Computed values

ErSeF in P4/nmm
functional: PBEsol
electronic DOS in a window of about ±0.2 eV centered on the Fermi energy: 2.255 states/eV per atom
spin polarization around the Fermi energy: -86.57 %
largest local spin magnetic moment μ<sub>spin</sub>: 2.652 μ_B

calcite LuBO<sub>3</sub>
functional: PBEsol
G<sub>H</sub>: 66.04 GPa
polycrystalline Young's modulus (Hill): 173.5 GPa
C<sub>11</sub>: 294.0 GPa
C<sub>12</sub>: 126.5 GPa
C<sub>13</sub>: 111.2 GPa
C<sub>33</sub>: 171.8 GPa

L12 Fe<sub>3</sub>Ga in Pm-3m, +1% biaxial strain parallel to (001)
functional: HSE06
atomic volume: 12.6 A^3/atom
expt.: unstrained Fe3Ga (Pm-3m): volume = 12.45 Å³/atom (diffraction)

ZrWGeSi<sub>3</sub> in P4mm
functional: PET-OMAD-S (machine-learned potential)
bulk modulus K: 157 GPa

RbNaNb2O6 in Pm
functional: PBEsol
remark: doubtful: it relaxed to a cell whose proportions differ from the given one's by over 8%
calculated E<sub>g</sub>: 1.62 eV

H<sub>2</sub>As<sub>2</sub>ZrO<sub>6</sub> in P-3m1
functional: LDA
maximum phonon frequency at Γ (simulation cell): 2250 cm-1

BaSiCl4F2 in I4/mmm
functional: r2SCAN
E<sub>form</sub>: -2.40 eV per atom

ordered W<sub>0.5</sub>Mo<sub>0.5</sub>S<sub>1.75</sub>Se<sub>0.25</sub> in P3m1, +1.5% biaxial strain parallel to (0001)
functional: SCAN+rVV10
average in-plane stress (tensile positive): 4.250 GPa